Computed values

Compound; Space group; System; experimental value; Method; Volume [Å^3/atom]
Ga6AuCa; No. 123; under 10 GPa pressure; -; DFT (PBEsol); 17
AsS; C2/c; -; volume 25.07 Å³/atom (diffraction); SCAN+rVV10; 25